Computed values

Q: What does r2SCAN give for BaSrTl6 in P-6m2?
A: The V/N is 32.0 A^3/atom.

Task: estimate the r2SCAN result for BaSrNb2O6 in P4/mmm.
Answer: ΔE vs. competing phases 2 meV/atom

Q: What does r2SCAN+rVV10 give for Cs2Ba2NH3 in R-3m?
A: The V/N is 26.1 A^3/atom.

Q: What does r2SCAN+rVV10 give for Lu2Ir2Ga in Immm?
A: The magnetic moment per atom is 0.00 μ_B/atom.

Q: What does PBEsol give for PbZrS3 in Pnma?
A: The magnetic moment per atom is 0.00 μ_B/atom.

Task: estimate the DD-r2SCANH with spin-orbit coupling result for RaPb2F6 in Immm.
Answer: difference between the lowest direct and fundamental band gaps (E_dir − Eg) in DD-r2SCANH 0.58 eV

Q: What does r2SCAN with independent particles and HSE06's gap, at long wavelengths give for RbBr2F in P4/mmm?
A: The IPA birefringence Δn(0) in the static limit is 0.795 and the static refractive index in the independent-particle approximation is 1.83.

Task: estimate the PBEsol result for BaCaHf2O6 in P42mc.
Answer: magnetic moment per atom 0.00 μ_B/atom

Task: estimate the r2SCAN+rVV10, averaged at 300 K result for Hg2GeO4 in Fddd.
Answer: average hole effective mass 3.05 m₀

Task: estimate the HSE06 result for Hg3TeO6 in Ia-3.
Answer: calculated direct band gap 2.54 eV and calculated electronic band gap Eg with SOC included 2.53 eV

Task: estimate the r2SCAN result for LiCa2Ta3O10 in I-4m2.
Answer: electron DOS mass 0.94 m₀, electron effective mass in the lightest direction 0.30 m₀, vertical energy gap from the conduction band edge to the next band up 0.27 eV, density of states effective mass of holes mdh 6.71 m₀, smallest principal effective mass of holes 2.42 m₀ and energy separation between the highest and second-highest valence bands at the VBM k-point 0.05 eV

Q: What does HSE06+D3 give for PtS2 in P-3m1?
A: The calculated direct band gap is 1.43 eV, the mass per unit volume is 8.41 g/cm^3 and the ΔE vs. competing phases is -47 meV/atom.
In experiments on it, the density is 7.85 g/cm³ (300 K).

Q: What does r2SCAN give for Hf2CS in R-3m?
A: The mass per unit volume is 11.06 g/cm^3, the atomization energy per atom is 7.23 eV/atom and the total density of states (TDOS) at EF is 0.274 per eV per atom.

Task: estimate the r2SCAN result for UO2(SO4) in P42/m.
Answer: calculated direct band gap 2.76 eV

Task: estimate the r2SCAN, from the optical spectrum result for Cu5Zn4Ga in C2/m.
Answer: plasma frequency of the conduction electrons 8.94 eV

Task: estimate the r2SCAN, averaged at 300 K result for BaPb2V2O8 in R-3m.
Answer: average hole effective mass 1.48 m₀

Task: estimate the PBEsol result for Ba7Sr in Cmmm.
Answer: average linear CTE at 300 K from full quasi-harmonic PBEsol calculations 20.5 ppm/°C and degree of compensation of positive thermal expansion by NTE modes at T = 300 K, calculated with PBEsol 0.0 %

Task: estimate the r2SCAN, for the best-conducting or the mean polarisation result for ScPtGa in Pnma.
Answer: ħω_p of the lowest plasmon (most conductive polarisation or polarisation average) 13.39 eV

Q: What does an independent-particle absorption spectrum (r2SCAN+rVV10, shifted to HSE06's gap) give for In2ZrOF4 in Pnma?
A: The birefringence Δn at 589 nm is 0.417, the index of refraction n for 589 nm light is 2.18 and the calculated energy of the absorption threshold above the fundamental gap is 0.01 eV.

Task: estimate the the Wannier-Mott model (on r2SCAN's masses and permittivity) result for sulvanite Cu3NbSe4 in P-43m.
Answer: Wannier-Mott exciton radius 4.6 Å and exciton binding energy in the hydrogenic Wannier model 0.238 eV

Task: estimate the r2SCAN result for Ti5Te4 in I4/m.
Answer: mass per unit volume 6.38 g/cm^3 and total density of states (TDOS) at EF 0.66 per eV per atom

Task: estimate the r2SCAN, of the electrons alone, at long wavelengths result for SrGe2Se3 in P-3m1.
Answer: birefringence 0.689 and refr. index 3.670

Task: estimate the r2SCAN result for KNi2S3 in Cmcm.
Answer: magnetic moment per atom 0.00 μ_B/atom

Task: estimate the r2SCAN result for ScOF in Pmn21.
Answer: mass per unit volume 3.52 g/cm^3, ΔE vs. competing phases 67 meV/atom and atomization energy per atom 6.59 eV/atom

Task: estimate the PBEsol with the coupling to phonons result for CaAlSi in I41md.
Answer: Sommerfeld constant γ 5.91 mJ/(mol K²)

Q: What does r2SCAN's bands with HSE06's correction to the gap (without spin-orbit coupling) give for r-BS in R-3m (temperature: 300, carriers: holes, doping: 19)?
A: The calculated bandgap used in the calculation is 2.95 eV.

Task: estimate the r2SCAN, from the Fermi surface result for TaReC2 in P-6m2.
Answer: mean plasma energy ħω_p 1.78 eV

Task: estimate the r2SCAN+rVV10, for the best-conducting or the mean polarisation result for CdIn2Sn2 in P-3m1.
Answer: ħω_p of the lowest plasmon (most conductive polarisation or polarisation average) 11.40 eV

Task: estimate the r2SCAN+rVV10 result for Na2Ba2TeF4 in Cmmm.
Answer: V/N 20.4 A^3/atom

Q: What does HSE06 give for LiBeSb in R3m?
A: The calculated direct band gap is 1.97 eV.

Task: estimate the r2SCAN result for LuBeF5 in P4/n.
Answer: static dielectric constant κ 6.1

Task: estimate the RPBE result for V3CAs in Cmcm (compare: mixture).
Answer: RPBE equilibrium volume 12.40 A^3/atom and energy of formation E_f at the RPBE level -0.482 eV/atom
When it is measured, the volume is 12.21 Å³/atom (diffraction).